Calculated properties

Fe3TeO6 (R3); DFT (PBEsol); E_form: -1.1 eV atom⁻¹
ordered Ga0.875Al0.125As0.75Sb0.25 (Pm); GFN1-xTB (tight binding); bulk modulus K: 57 GPa
Mg3ZnTe4 (P-43m), +2% biaxial strain in the (111) plane; PET-OMat-S+D3(BJ) (machine-learned potential); cell volume per atom: 33 Å³ per atom
SnGe2O6 (C2/c), +0.5% isotropic strain within the (001) plane; PET-MAD-S 1.6 (machine-learned potential); lowest zone-centre optic mode frequency (negative when imaginary): 83.58 1/cm
intermetallic IrCo (R-3m); DFT (PBEsol) (remark: not the ground state; doubtful); net magnetization: 0.7 μ_B/atom
ordered Ge0.875Si0.125 (P3m1); Tersoff (force field); cell volume per atom: 22 Å³ per atom
TiO2 (P3221); DFT (PBE); E_form: -3.0 eV atom⁻¹; vs measured: TiO2 (rutile, P42/mnm): formation enthalpy -218 kcal/mol (298 K)
lithium strontium niobium oxide (Li2SrNb2O7) (I4/mmm); DFT (PBE) (remark: doubtful: it includes the strain energy of another functional's geometry); E_form: -2.7 eV atom⁻¹
ordered HgSe0.5Te0.5 (P3m1), uniaxial strain ε = +3% along [11-20]; Stillinger-Weber (force field); strain-induced change in total energy: 3.829 meV/atom; uniaxial normal stress (compression negative): 1.315 GPa
BaAl2HfO6 (I-42m); revPBE; mh* (harmonic average over directions): 1.001 mₑ
SnPBr (P3m1); optB88-vdW; mh* (harmonic average over directions): 0.506 mₑ
B4N3As (Pmm2), -0.5% biaxial strain in the (100) plane; MACE-MPA-0 (machine-learned potential); strain-induced change in total energy: 0.761 meV/atom; half-trace of the in-plane stress tensor (compression negative): -3.173 GPa
rhombohedral FeBiO3, external pressure of 10 GPa; PBEsol+U (remark: doubtful); mh* (harmonic average over directions): 1.369 mₑ
ordered WS0.5Se1.5 (C2/m), applied [010]–[100] shear of +3%; r2SCAN+D3(BJ); mh* (harmonic average over directions): 0.797 mₑ; strain-induced change in total energy: 1.050 meV/atom; stress in shear: 0.545 GPa
ordered Na0.5Li0.5Se (P3m1); PBE+D3(BJ)-ATM; cell volume per atom: 22 Å³ per atom
thortveitite-type Mg2As2O7 (C2/m), -2% isotropic strain within the (001) plane; DFT (PBE); maximum first-shell Mg–neighbour separation r_max: 2.181 Å; εzz (z normal to the (001) plane): 1.811 %
tin platinum telluride (SnPtTe4) (P2/m), uniaxial strain ε = +1% along [010]; PBE+D3(BJ); cell volume per atom: 27 Å³ per atom
spinel Cr2ZnS4 (Fd-3m), uniaxial strain ε = -0.5% along [001]; PBE0; highest spin magnetic moment among all atomic sites: 2.834 μB
ordered Mo0.5W0.5Te2, atomically thin sheet, biaxial in-plane strain ε = +0.75%; DFT-LDA; ionization energy: 5.1 eV
Li2IrO3 (C2/m); AM05 (remark: doubtful: the gap is so narrow that the bands may be crossed or inverted); calculated VBM–CBM gap: 0.1 eV
In4PAsSb2 (I-4); MACE-MPA-0 (machine-learned potential); cell volume per atom: 32 Å³ per atom
ordered InSbP0.5As1.5 (Pmm2); DFT (PBEsol) (remark: doubtful); density of electronic states g(E) within roughly 0.2 eV on either side of the Fermi level: 0.323 states/eV per atom
platinum nickel silicide (PtNi3Si4) (Pm), +1% isotropic strain within the (001) plane; DFT (PBE); density of electronic states g(E) within roughly 0.2 eV on either side of the Fermi level: 0.298 states/eV per atom; strain-induced change in total energy: 2.138 meV/atom; half-trace of the in-plane stress tensor (compression negative): 2.630 GPa
InAlO3 (Pm-3m); DFT (PBE); density of electronic states g(E) within roughly 0.2 eV on either side of the Fermi level: 0.261 states/eV per atom
niobium molybdenum sulfide (NbMoS4) (P-6m2), uniaxial strain ε = -1.5% along [11-20]; PBE+D3(BJ); cell volume per atom: 18 Å³ per atom
ordered Sc0.25In0.5Al0.25N (Fmmm); r2SCAN+D3(BJ)-ATM; E − E(Pmmm ordering): -31.46 meV/atom
PrN (Fm-3m); MACE-MPA-0 (machine-learned potential); Hill shear modulus: 93.78 GPa; VRH-averaged elastic modulus E: 231.1 GPa; C11: 264.5 GPa; C12: 83.37 GPa; C44: 95.99 GPa; Hill-averaged Poisson ratio: 0.232
zirconium tungsten ruthenium silicide (Zr3WRu2Si3) (Amm2), -1.5% isotropic strain within the (001) plane; PW91; density of electronic states g(E) within roughly 0.2 eV on either side of the Fermi level: 0.373 states/eV per atom
VTi2CN2 (P-3m1); DFT-LDA (remark: doubtful); density of electronic states g(E) within roughly 0.2 eV on either side of the Fermi level: 0.473 states/eV per atom
tungsten vanadium sulfide (WVS4) (P-6m2), uniaxial ε_[1-100] = +1%, ε⊥ = 0; DFT (PBE); net magnetization: 0.1 μ_B/atom
cubic TiPbO3; DFT (PBE); mh* (harmonic average over directions): 0.449 mₑ
Al3GaO6 (R3); HSEsol; calculated minimum direct band gap: 6.722 eV; vs measured: Al3GaO6 (alloy, R-3c): band gap 7.88 eV (film, XPS energy-loss onset)